First-principles data

Within optB88-vdW, Ti₂Cl₃I₃ in Amm2 (uniaxially strained by -1% along [100]) is found to have a largest spin moment on one atom of 0.001 μB.

Within PBEsol, HfO₂ (hafnium dioxide) in Pca2₁ (uniaxially strained by -1.6% along [010]) is found to have a lattice constant a of 5.235 Å, a lattice constant b of 4.918 Å, a lattice constant c of 5.042 Å, a density of 10.77 g/cm³, a mean distance to the nearest neighbour of 2.041 Å and a shortest distance from O to its first shell of neighbours of 2.010 Å. Experimentally, unstrained HfO2 (phase not stated) has a density of 10.01 g/cm³.

Within PBE, anti-Ruddlesden-Popper Ca₄Sb₂O is found to have a density of 3.836 g/cm³, a mean distance to the nearest neighbour of 2.697 Å, a lattice constant a of 4.710 Å, a lattice constant c of 16.38 Å and a mean distance from the Ca site to its first shell of neighbours of 2.473 Å. In experiments on Ca4Sb2O (I4/mmm), a = 4.677, c = 16.342 Å (diffraction).

Zr₂SnBaO₆ in P4/mmm (P = 8 GPa) was studied in PBEsol, where its change in volume equals -4.278 %.